DFT results

[PW91] tetragonal Al2NiRh (P4/mmm, tetragonal): electronic density of states near the Fermi level (within about 0.2 eV) = 0.434 states/eV per atom, average Fermi velocity = 4.711 10⁵ m/s
[r2SCAN] trigonal Au2CdGeO4 (P-3m1, trigonal), at the lattice parameters of Ag2CdGeO4: electronic density of states near the Fermi level (within about 0.2 eV) = 0.444 states/eV per atom
[r2SCAN] FeB-type LaSi (Pnma, orthorhombic): electronic density of states near the Fermi level (within about 0.2 eV) = 0.828 states/eV per atom
[PBEsol] cubic FePt (Pm-3m, cubic), at the lattice parameters of CoFe: electronic density of states near the Fermi level (within about 0.2 eV) = 1.314 states/eV per atom, average Fermi velocity = 4.132 10⁵ m/s, spin polarisation near the Fermi level = -34.39 %, C11 = 338.6 GPa, C12 = 579.6 GPa, C44 = 262.3 GPa
[BLYP] fluorite-type H2Ti, pressurized to 1.5 GPa: electronic density of states near the Fermi level (within about 0.2 eV) = 0.619 states/eV per atom, average Fermi velocity = 1.833 10⁵ m/s
[PBEsol] cubic NaO3W (Pm-3m, cubic) (remark: doubtful): electronic density of states near the Fermi level (within about 0.2 eV) = 0.194 states/eV per atom
[PBEsol] D022 NbPd3: electronic density of states near the Fermi level (within about 0.2 eV) = 0.466 states/eV per atom, average Fermi velocity = 4.581 10⁵ m/s
[PW91] orthorhombic MoP4TaW2 (Amm2, orthorhombic): electronic density of states near the Fermi level (within about 0.2 eV) = 0.389 states/eV per atom
[PBE] Ni3Ag3Sn2 (Pm), +1.2% biaxial strain in the (001) plane: electronic density of states near the Fermi level (within about 0.2 eV) = 0.505 states/eV per atom, strain energy per atom = 1.850 meV atom⁻¹, mean in-plane stress σ∥ (positive = tensile) = 1.520 GPa
[PBEsol] hexagonal BiRuTi (P-62m, hexagonal), pressurized to 2 GPa: electronic density of states near the Fermi level (within about 0.2 eV) = 0.889 states/eV per atom
[LDA] cubic PbSn (Pm-3m, cubic): electronic density of states near the Fermi level (within about 0.2 eV) = 0.598 states/eV per atom, average Fermi velocity = 12.99 10⁵ m/s
[PBE] ReS3SeW, nanosheet: electronic density of states near the Fermi level (within about 0.2 eV) = 0.478 states/eV per atom
[PBE] orthorhombic NbScSn4 (F222, orthorhombic): electronic density of states near the Fermi level (within about 0.2 eV) = 0.406 states/eV per atom
[r2SCAN+D3(BJ)-ATM] monoclinic S4SnV (P2/m, monoclinic): electronic density of states near the Fermi level (within about 0.2 eV) = 0.458 states/eV per atom, spin polarisation near the Fermi level = 73.29 %, maximum spin magnetic moment on a single atom = 1.096 μ_B
[PBE+SOC] cubic NZr: electronic density of states near the Fermi level (within about 0.2 eV) = 0.328 states/eV per atom, average Fermi velocity = 10.23 10⁵ m/s
[PBE] tetragonal NaSbTe2 (P4/mmm, tetragonal) (remark: doubtful): electronic density of states near the Fermi level (within about 0.2 eV) = 0.378 states/eV per atom
[PBEsol] orthorhombic HfNbO6Si (Imm2, orthorhombic): electronic density of states near the Fermi level (within about 0.2 eV) = 0.152 states/eV per atom
[LDA] rock-salt ZrC (Fm-3m): electronic density of states near the Fermi level (within about 0.2 eV) = 0.151 states/eV per atom, average Fermi velocity = 5.625 10⁵ m/s, polycrystalline shear modulus in the Voigt-Reuss-Hill approximation = 179.7 GPa, Hill-averaged Young's modulus = 434.6 GPa, C11 = 528.9 GPa, C12 = 109.2 GPa [measured: shear modulus = 162 GPa (298 K), Young's modulus = 407 GPa (cubic, polycrystal, 293 K), C11 = 472 GPa (cubic, single crystal, 298 K), C12 = 100 GPa (roughly, at room temperature, from phonon dispersion curves)]
[optB86b-vdW] hexagonal AsMn2 (P-62m, hexagonal): electronic density of states near the Fermi level (within about 0.2 eV) = 0.939 states/eV per atom, spin polarisation near the Fermi level = -63.60 %, maximum spin magnetic moment on a single atom = 3.014 μ_B [measured: AsMn2 (tetragonal, P4/nmm): ordered moment = 3.7 μB (powder, for Mn, Mn(I) site, neutron diffraction)]
[r2SCAN] NiAs-type MoN, +0.5% strain applied along the [0001] axis: electronic density of states near the Fermi level (within about 0.2 eV) = 0.816 states/eV per atom, average Fermi velocity = 3.562 10⁵ m/s
[LDA] tetragonal Co2MnPd (P4mm, tetragonal) (remark: doubtful: it relaxed to a cell whose proportions differ from the given one's by over 8%): electronic density of states near the Fermi level (within about 0.2 eV) = 1.385 states/eV per atom, average Fermi velocity = 2.592 10⁵ m/s, spin polarisation near the Fermi level = -32.85 %, maximum spin magnetic moment on a single atom = 1.515 μ_B
[r2SCAN] monoclinic AlAsGaIn2N3 (Cm, monoclinic): electronic density of states near the Fermi level (within about 0.2 eV) = 0.098 states/eV per atom
[PBE] cubic Hf3N4Ti (Pm-3m, cubic), +3% biaxial strain in (001), no Poisson relaxation: electronic density of states near the Fermi level (within about 0.2 eV) = 0.428 states/eV per atom, strain energy per atom = 36.89 meV atom⁻¹, mean in-plane stress σ∥ (positive = tensile) = 16.64 GPa
[WC] Ta3Ge2Si4 (Fmm2), on the lattice of W3Ge2Si4: electronic density of states near the Fermi level (within about 0.2 eV) = 0.264 states/eV per atom
[r2SCAN] cubic CN3V4 (Pm-3m, cubic), -3.6% strain applied along the [001] axis: electronic density of states near the Fermi level (within about 0.2 eV) = 0.718 states/eV per atom, σ (uniaxial, tension positive) = -27.30 GPa
[r2SCAN] rhombohedral AuNi3 (R-3m, rhombohedral), strained +2.25% in shear between [1-100] and [11-20]: electronic density of states near the Fermi level (within about 0.2 eV) = 0.939 states/eV per atom, average Fermi velocity = 3.455 10⁵ m/s, spin polarisation near the Fermi level = -69.72 %, maximum spin magnetic moment on a single atom = 0.838 μ_B
[PBE] Al (Fm-3m): electronic density of states near the Fermi level (within about 0.2 eV) = 0.412 states/eV per atom, average Fermi velocity = 14.34 10⁵ m/s, polycrystalline shear modulus in the Voigt-Reuss-Hill approximation = 27.84 GPa, Hill-averaged Young's modulus = 74.70 GPa, C11 = 110.6 GPa, C12 = 62.54 GPa [measured: shear modulus = 26 GPa (typical value), Young's modulus = 71 GPa (in tension), C11 = 106.8 GPa (single crystal, 300 K), C12 = 60.41 GPa (single crystal, 300 K)]
[vdW-DF-cx] ZrWGa6 (C2/m), +2% biaxial strain in the (010) plane: electronic density of states near the Fermi level (within about 0.2 eV) = 0.335 states/eV per atom
[r2SCAN] hcp Zn (P6_3/mmc, hexagonal): electronic density of states near the Fermi level (within about 0.2 eV) = 0.173 states/eV per atom, average Fermi velocity = 15.16 10⁵ m/s
[PBEsol] trigonal AlCInO (P3m1, trigonal), (0001) in-plane biaxial strain of -2.4% (remark: doubtful: the average over energy may be far from the value at the Fermi level itself, and can even change the other way): electronic density of states near the Fermi level (within about 0.2 eV) = 0.148 states/eV per atom
[revPBE] hexagonal MoS4Ta (P-6m2, hexagonal), (0001) in-plane biaxial strain of +2%: electronic density of states near the Fermi level (within about 0.2 eV) = 0.399 states/eV per atom
[PBE+rVV10L] monoclinic GeIr2Si (P2_1, monoclinic) (remark: doubtful): electronic density of states near the Fermi level (within about 0.2 eV) = 0.120 states/eV per atom